DFT results

Formula & Space group & Case & Method & Remark & Theoretical smallest direct gap [eV] & experimental value \\
\hline
ZrSn2S4Se2 & P3m1 & +3% uniaxial strain along [11-20] & DD-RSH-CAM & - & 2.079 & - \\
CsNaCdS2 & P3m1 & - & RS-DDH & - & 2.590 & - \\
Cu2CdSnSTe3 & Cm, No. 8 & pressurized to 0.5 GPa & r2SCAN+SOC & doubtful: the gap is so narrow that the bands may be crossed or inverted & 0.140 & - \\
LiO & P-6m2, No. 187 & - & PBE0 & - & 5.231 & LiO (P63/mmc): optical gap 3.0 eV (powder, 295 K, UV/Vis diffuse reflectance) \\
Na2AcYS4 & P2/m & at 6 GPa & M06-SX & - & 3.387 & - \\
GaBNP & Pmc21, No. 26 & -3.6% [100] uniaxial strain, lateral dimensions fixed & PBEsol+D3 & - & 0.535 & - \\
ilmenite MgTiO3 & - & - & HSE06 & - & 5.267 & band gap 3.7 eV (298 K) \\
SrAc2S2H4 & I4/mmm, No. 139 & - & M06-2X & - & 5.298 & - \\
ordered HgS0.8Te0.2 & I-4m2, No. 119 & at the lattice parameters of Cd5S4Te & HISS & - & 0.332 & - \\
Cd2Pb2SnS5 & R3m, No. 160 & at the lattice parameters of Mg2Pb2SnS5 & HSE06 & - & 1.086 & - \\
BaCN2 & R-3m, No. 166 & - & GW (G₀W₀@r2SCAN) & - & 5.736 & - \\
CsCa4P2As & P4/mmm, No. 123 & - & B3LYP & - & 1.999 & - \\